Calculated properties

NaTbO2 [I41/amd, tetragonal] was studied in DFT-PBEsol (remark: without LO-TO splitting), where its highest Γ-point phonon frequency equals 391 1/cm. BiRhI6 [C2] (-0.75% uniaxial strain along [100]) was studied in HSE06+D3(BJ), where its cell volume per atom equals 35.8 Å^3/atom. CsNaZrF6 [P312, trigonal] was studied in DFT-PBEsol, where its theoretical density equals 3.207 g/cc, its average nearest-neighbor distance equals 2.158 Å, its lattice parameter along the a axis equals 5.915 Å and its avg. NN distance at the Na site (6 neighbors) equals 2.318 Å. Within DFT-r2SCAN, Ti3Cr2Si2C7 [R3m, rhombohedral] is found to have a mean density of states in a window of roughly ±0.4 eV centred on EF of 0.176 states/eV per atom, a spin polarization P close to the Fermi level of 29.98 % and a largest local spin magnetic moment μ_spin of 1.956 Bohr magnetons. MoIr [Cmmm, orthorhombic] was studied in DFT-r2SCAN, where its cell volume per atom equals 14.9 Å^3/atom. As measured, MoIr (Pmma) has a volume of 14.64 Å³/atom (diffraction). Te2O3F2 [P-1] (-1% biaxial strain in the (001) plane) was studied in rVV10, where its wavenumber of the lowest-lying optical phonon at the Brillouin zone centre (negative if imaginary) equals 70.80 1/cm. Within SevenNet-0 (machine-learned potential), BaHfAs2O8 [C2/m, monoclinic] is found to have a shear modulus (VRH average) of 29.55 GPa, a modulus of elasticity (Hill average) of 73.88 GPa, a VRH Poisson's ratio of 0.250, a polycrystalline longitudinal elastic wave velocity vl of 4.239 km/s, a vt (polycrystal) of 2.447 km/s and a Debye temperature (elastic) of 316.8 K. ZrGaIn2 [I4/mmm, tetragonal] was studied in DFT-HSE06, where its elastic modulus C13 equals 42.54 GPa, its elastic modulus C33 equals 173.1 GPa, its elastic modulus C44 equals 67.41 GPa, its VRH Poisson's ratio equals 0.216, its polycrystalline longitudinal elastic wave velocity vl equals 4.787 km/s and its vt (polycrystal) equals 2.882 km/s. InPO4 [I41/amd] was studied in MS2, where its E_form equals -2.14 eV per atom. Within DFT (LDA), BaCu2SiS4 [I-42m, tetragonal] (remark: doubtful: it includes the strain energy of another functional's geometry) is found to have an E_form of -0.98 eV per atom. InGa3P2Sb2 [R3m, rhombohedral] (in the unit cell of InGa3As2Sb2) was studied in optB86b-vdW, where its theoretical electronic band gap equals 0.00 eV. Within PET-OMat-S (machine-learned potential), SrLiAs [P-6m2] is found to have a bulk modulus of 36 GPa. Within DFT-PBEsol, Cu2GaAlO4 [P-3m1] is found to have a wavenumber of the lowest-lying optical phonon at the Brillouin zone centre (negative if imaginary) of 60.91 1/cm, an average ε∞ of 5.787, a lattice thermal conductivity at 300 K, averaged over x, y and z of 36.05 W/m-K, a lattice thermal conductivity κ⊥ (normal to c) at 300 K of 30.19 W/m-K, a κL,c(300 K) of 47.78 W/m-K and an isotropic average of the lattice thermal conductivity tensor at 300 K in the absence of isotopic disorder of 36.61 W/m-K. zinc blende CdS [F-43m, cubic] was studied in r2SCAN+D4, where its cell volume per atom equals 25.1 Å^3/atom. Experiment gives it a volume of 24.81 Å³/atom (diffraction). Ruddlesden-Popper Ba2SnO4 was studied in DFT-HSE06, where its lattice parameter along the a axis equals 4.154 Å, its cell length c equals 13.26 Å, its theoretical density equals 6.637 g/cc and its average nearest-neighbor distance equals 2.229 Å. Experimentally, it has a = 4.141, c = 13.283 Å (powder). Experimentally, Ba2SnO4 (I4/mmm) has a density of 6.4 g/cm³ (nanostructure, experimental, nanocrystalline powder, hydrostatic in toluene). Within r2SCAN+rVV10, InAl3Ga3P4Sb3 [Cm, monoclinic] is found to have a mh* (harmonic average over directions) of 0.309 m_0 and a ΔE_mix vs. Cm InGa6P4Sb3 and Cm InAl6P4Sb3 of 2.286 meV per atom. Within MACE-MPA-0 (machine-learned potential), Ti3Ru2CoAl3 [P-62m, hexagonal] is found to have an E_form of -0.59 eV per atom. Lu2NbPO8 [P-42m, tetragonal] was studied in r2SCAN+D3(BJ), where its Γ-point frequency of the computational cell's topmost phonon branch equals 938.8 1/cm. Within DFT-r2SCAN, CsLiZnO2 [P3m1] is found to have a CBM effective mass of 0.34 m_0. CoCuAl2 [P4/mmm, tetragonal] was studied in DFT-r2SCAN, where its cell volume per atom equals 12.1 Å^3/atom. Mn9Co2Pt [P-3m1, trigonal] was studied in AM05 (remark: doubtful: it includes the strain energy of another functional's geometry), where its ΔE_mix vs. Pm-3m Mn3Co and Pm-3m Mn3Pt equals 15.09 meV per atom. PbSn2ZnSe2S2 [Cm] was studied in PBEsol0+SOC, where its ΔE_mix vs. Cm PbSn2ZnS4 and Cm PbSn2ZnSe4 equals 6.243 meV per atom. Within DFT-r2SCAN, Cd3AlB8 [P6/mmm, hexagonal] is found to have a cell volume per atom of 10.6 Å^3/atom. Within DFT-r2SCAN, TiAu2Zn [P4/mmm, tetragonal] (in the unit cell of ScAu2Zn) (remark: doubtful) is found to have a Drude ħω_p (c-axis component) of 5.287 eV. Within DFT-HSE06, Li2Pb2Se3 [C2/m, monoclinic] is found to have a Γ-point frequency of the computational cell's topmost phonon branch of 359.1 1/cm. KTlCu2Br4 [I222, orthorhombic] was studied in DFT-PBEsol, where its mh* (harmonic average over directions) equals 2.123 m_0, its shear modulus (VRH average) equals 5.00 GPa, its modulus of elasticity (Hill average) equals 13.30 GPa, its Γ-point frequency of the computational cell's topmost phonon branch equals 305.9 1/cm, its VRH Poisson's ratio equals 0.329 and its polycrystalline longitudinal elastic wave velocity vl equals 2.002 km/s. zinc-blende SiGe [F-43m] (+1% uniaxial strain along [110]) was studied in Tersoff (force field), where its strain energy equals 0.966 meV per atom and its σ (uniaxial, tension positive) equals 1.458 GPa. Within PET-OMAD-S+D3(BJ) (machine-learned potential), Al4P3As [R3m, rhombohedral] (under 6 GPa) is found to have a lattice thermal conductivity at 300 K, averaged over x, y and z of 28.69 W/m-K, a lattice thermal conductivity κ⊥ (normal to c) at 300 K of 34.17 W/m-K and an isotropic average of the lattice thermal conductivity tensor at 300 K in the absence of isotopic disorder of 28.69 W/m-K. HfV3N2 [Amm2, orthorhombic] was studied in DFT-r2SCAN, where its E_form equals -1.02 eV per atom. WNbS3Te [P3m1, trigonal] was studied in PBEsol+SOC, where its mean density of states in a window of roughly ±0.2 eV centred on EF equals 0.505 states/eV per atom. Y6WO12 [R-3, rhombohedral] was studied in DFT-HSE06, where its lattice parameter along the a axis equals 9.743 Å, its cell length c equals 9.310 Å, its theoretical density equals 5.918 g/cc, its average nearest-neighbor distance equals 2.087 Å, its distance from tungsten to the closest atom in its first coordination shell equals 1.927 Å and its distance from W to its farthest first-shell neighbor equals 1.927 Å. Experiment gives it a = 9.751, c = 9.332 Å (diffraction). Experiment gives Y6WO12 (Fm-3m) a density of 6000 kg/m³. SrPtAs [P-6m2, hexagonal] was studied in DFT-r2SCAN, where its E_form equals -1.17 eV per atom.